Simulation summary

With r2SCAN with HSE06 band edges, we obtain for La incorporated on the Sr sublattice in V3BiSr2O11 [P-1] (crystallographic site 2i, (x, y, z) = (0.15, 0.25, 0.48)) (remark: further charges may be stable) a full width at half maximum of the emission band at room temperature for hole capture at charge 0 of 0.68 eV. With r2SCAN with HSE06 band edges, we obtain for a Ca vacancy in orthorhombic calcium silicon nitride (8c site at fractional coordinates (0.24, 0.51, 0.57), growth optimized for forming this defect) a formation energy E_f of the defect with charge +2 for a Fermi level at the top of the valence band of 3.18 eV, a formation energy E_f of the defect with charge -1 for a Fermi level at the top of the valence band of 3.88 eV and a formation energy E_f of the defect with charge -2 for a Fermi level at the top of the valence band of 4.71 eV. With DFT (r2SCAN), we obtain for S on C's site next to interstitial H in 4H-SiC [P63mc] (remark: S_C–H_i(+3) is lower with its parts further apart) a binding energy of the complex ((S_C–H_i) (q = +3) from S_C (q = +2) + H_i (q = +1), isolated defects minus complex) of -0.78 eV. With DFT (r2SCAN), we obtain for the (1 1 1) face of Mo2W [Fmmm] (terminated by half a layer of W, with Mo beneath) an E_surf of 3.40 J/m². With hybrid DFT (HSE06), we obtain for the (1 0 1) face of ordered ZnSn0.5Ge0.5P2 [I-4] (P-terminated, with Zn, P and Ge beneath, from the bulk band edges) a valence band maximum below the vacuum level of 5.40 eV. With DFT (r2SCAN), we obtain for InVO8Se2 [Pm] an atomic volume of 14.1 Å³ per atom. Experiment gives it a volume of 13.89 Å³/atom (200 K, diffraction). Calculations on the (100) surface of BiCuS2 [Pnma] (ending in S over S and Bi2Cu2, from the bulk band edges) with r2SCAN+rVV10 yield an EA of 3.46 eV. Calculations on Ti2ZrTe6 [P-31m] with r2SCAN+rVV10 yield a layer exfoliation energy of 22.0 meV/Å^2, an exfoliation energy per atom of 95 meV per atom, a N(E_F) of the monolayer of 0.41 per eV per atom, a work function of the layer of 4.98 eV and a monolayer thickness excluding van der Waals radii of 3.46 Å. With r2SCAN+rVV10 with HSE06 band edges, we obtain for Se vacancy in Mg2HgCdSe4 [I-42m] (remark: further charges may be stable) a (0/2+) charge transition level above the VBM of 0.91 eV and a (0/2+) charge transition level below the CBM of 1.07 eV. With r2SCAN with HSE06 band edges, we obtain for a Mg vacancy in MgGeTeO6 [P-31c] a no. of unpaired electrons for defect charge -1 of 1 and a no. of unpaired electrons for defect charge -2 of 0.00. With r2SCAN+rVV10, we obtain for C3H5LiO4 [P21/c] an electron affinity (EA) of a single layer of 0.88 eV, a monolayer thickness excluding van der Waals radii of 3.44 Å, a centre-to-centre layer separation in the crystal of 4.77 Å and a d_min (interlayer, atom to atom) of 1.65 Å. Calculations on the (1 0 0) face of TiBa4P4 [P-43n] (terminated by 2 Ba, with 2 P (out of Ba4P2), Ti, Ba4P2, 2 Ba, 2 P, 4 P, 2 Ba, 3 Ti, 2 Ba and 6 P beneath, from the bulk band edges) with r2SCAN+rVV10 yield an EA of 1.13 eV. Calculations on the (1 1 0) face of Ti4N3 [Cmmm] (terminated by 2 Ti, with 2 N beneath) with DFT (r2SCAN) yield a work function φ of 4.82 eV. With DFT (r2SCAN), we obtain for the (10-10) face of AgMgY [P-62m] (AgMgY-terminated, with Mg beneath) a work function φ of 3.40 eV. Calculations on the (0 0 1) face of Al3CuLa [I4mm] (Cu-terminated, with 2 Al beneath) with DFT (r2SCAN) yield a work function φ of 4.49 eV. With r2SCAN on a learned potential's paths, we obtain for Mn migration by the vacancy mechanism in Mn5SiB2 [I4/mcm] (path: the easiest) a migration energy ΔE_m of 2.16 eV.